First-principles data

According to MS1, ordered TiTa0.5Nb0.5Co6 (P4/mmm) (remark: doubtful: it includes the strain energy of another functional's geometry) has a heat of formation of -0.26 eV per atom. According to DFT (PBEsol), ordered Cd2PdGa0.5Al0.5 (P-6m2) (+2.4% biaxial strain in the (0001) plane) has a volume per atom of 18.6 Å^3/atom. According to HSEsol, α-TeVO4 has a net magnetization of 0.17 Bohr magnetons per atom. According to PET-OMAD-S (machine-learned potential), ZrTa3C4 (C2/m) has a heat of formation of -0.80 eV per atom. At the r2SCAN meta-GGA level, TaFeRh6 (P4/mmm) shows an electronic DOS in a window of about ±0.2 eV centered on the Fermi energy of 0.641 states/eV per atom, a spin polarisation in the vicinity of the Fermi level of 7.32 % and a maximum site-projected spin moment of 3.387 Bohr magnetons. According to DFT (PBEsol), NbRh (Cmmm) has a volume per atom of 15.4 Å^3/atom. When NbRh (P4/mmm) is measured, the volume is 15.38 Å³/atom (diffraction). At the HSE06 hybrid DFT level, Ca2VCrF10 (P-1) (at 6 GPa) shows a lattice parameter a of 5.153 Å, a b of 5.482 Å, a unit-cell parameter c of 7.449 Å, a mass density of 3.436 g cm⁻³, a mean nearest-neighbour distance of 1.926 Å and an average of the 6 shortest interatomic distances from the V site of 1.916 Å. At the r2SCAN meta-GGA level, ordered TiGe0.5Si0.5O4 (I-4) shows a volume per atom of 9.2 Å^3/atom. According to HSE06 hybrid DFT, MnCoPt2Ni2 (P2/m) has a calculated energy gap of 0.00 eV. At the r2SCAN meta-GGA level, La4Ti3O12 (R-3) (at 12 GPa) shows a volume per atom of 11.6 Å^3/atom. In experiments on La4Ti3O12 (R-3) at ambient pressure, the volume is 12.33 Å³/atom (diffraction). According to PBEsol+DMFT, RhGa2O6 (Pnnm) has a calculated energy gap of 0.00 eV. At the WC level, ordered Cd0.4Hg0.6Te (I-4m2) shows a lowest zone-center optical phonon frequency (negative if imaginary) of 20.03 cm⁻¹. At the MACE-MPA-0 (machine-learned potential) level, V2GaS4 (Fd-3m) (remark: not the ground state) shows a lowest zone-center optical phonon frequency (negative if imaginary) of -52.75 cm⁻¹. At the RPA@r2SCAN level, Hf3W (Immm) shows a heat of formation of 0.13 eV per atom. According to DFT (PBEsol), MgCdZn2O4 (Pm) has a volume per atom of 12.9 Å^3/atom. According to DFT (PBEsol), AgLiWO4 (C2) (I-4 order) has a lattice parameter a of 7.129 Å, a b of 8.573 Å, a unit-cell parameter c of 5.041 Å, a mass density of 5.528 g cm⁻³ and a mean nearest-neighbour distance of 1.890 Å.